Simulation summary

Within HSE06, Hf2ZrVN4 (hafnium zirconium vanadium nitride) (Pmmm) (lattice fixed to that of Hf2ZrTiN4) is found to have a maximum atom-resolved spin moment of 2.256 Bohr magnetons. Within N12-SX, FeAuF6 (iron gold fluoride) (R-3) (under biaxial strain of -0.8% in the (10-10) plane) is found to have a maximum atom-resolved spin moment of 4.152 Bohr magnetons. Experiment gives unstrained Ni2O6SbSc (trigonal corundum-related Ni3TeO6 type, R3) an ordered moment of 1.87 μB (for Ni, 1.7 K, neutron powder diffraction). Ni2O6SbSc (R3) (under biaxial strain of -1.5% in the (11-20) plane) was studied in r2SCAN+rVV10 (remark: not the ground state), where its maximum atom-resolved spin moment equals 1.674 Bohr magnetons. CuO2SSi (Pmc21) (pressure: 1 GPa) was studied in r2SCAN+D3(BJ) (remark: doubtful: the k-mesh, or the interpolation on it, may be too coarse), where its maximum atom-resolved spin moment equals 0.272 Bohr magnetons. O6RuSrTe (P312) (uniaxially strained by -2.4% along [0001], zero transverse strain) was studied in BEEF-vdW, where its maximum atom-resolved spin moment equals 1.471 Bohr magnetons, its E_strain equals 3.182 meV per atom and its uniaxial normal stress (compression negative) equals -2.509 GPa. BaFeO6Te (P312) was studied in r2SCAN+rVV10, where its maximum atom-resolved spin moment equals 3.410 Bohr magnetons. Within TASK, Mg2MnHgTe4 (magnesium manganese mercury telluride) (P3m1) (lattice fixed to that of Mg2CdHgTe4) is found to have a maximum atom-resolved spin moment of 4.582 Bohr magnetons. RbCrF6 (R-3) (-3.6% biaxial strain in the (0001) plane, other dimensions held) was studied in r²SCAN, where its maximum atom-resolved spin moment equals 0.907 Bohr magnetons, its E_strain equals 7.284 meV per atom and its mean in-plane stress σ∥ (positive = tensile) equals -2.526 GPa. In the lab, unstrained Ba2LaRuO6 (P-1) shows an ordered moment of 1.96 μB (powder, for Ru, neutron diffraction). Ba2LaRuO6 (barium lanthanum ruthenium oxide) (R-3) (-1% [0001] uniaxial strain) was studied in r²SCAN (remark: not the ground state), where its maximum atom-resolved spin moment equals 1.817 Bohr magnetons, its E_strain equals 0.560 meV per atom and its uniaxial normal stress (compression negative) equals -1.150 GPa. Within PBE0, Sc2CrN3 (scandium chromium nitride) (C2/m) (remark: doubtful: the cell isn't fully relaxed) is found to have a maximum atom-resolved spin moment of 2.665 Bohr magnetons. Within HSE06, Ba2OsBiO6 (barium osmium bismuth oxide) (R-3) (-1.5% [1-100] uniaxial strain) (remark: not the ground state) is found to have a maximum atom-resolved spin moment of 1.692 Bohr magnetons. LiYNiSi (lithium yttrium nickel silicide) (F-43m) (lattice fixed to that of LiYPdSi) was studied in r²SCAN, where its maximum atom-resolved spin moment equals 0.000 Bohr magnetons. BrCdCl5Fr2Mn (Cm) was studied in PBEsol+SOC, where its maximum atom-resolved spin moment equals 4.425 Bohr magnetons and its magnitude of the largest atomic orbital magnetic moment equals 0.004 Bohr magnetons. BaMoF6 (barium molybdenum fluoride) (R-3m) was studied in HSE06, where its maximum atom-resolved spin moment equals 1.734 Bohr magnetons. Within optB88-vdW, Sc2NbVSi2 (scandium niobium vanadium silicide) (P-4m2) (remark: doubtful) is found to have a maximum atom-resolved spin moment of 0.158 Bohr magnetons and a ΔE_mix vs. P4/nmm ScNbSi and P4/nmm ScVSi of 0.774 meV per atom. Within LDA+U+SOC, PdNiF6 (palladium nickel fluoride) (R-3) is found to have a maximum atom-resolved spin moment of 1.827 Bohr magnetons and a magnitude of the largest atomic orbital magnetic moment of 0.298 Bohr magnetons.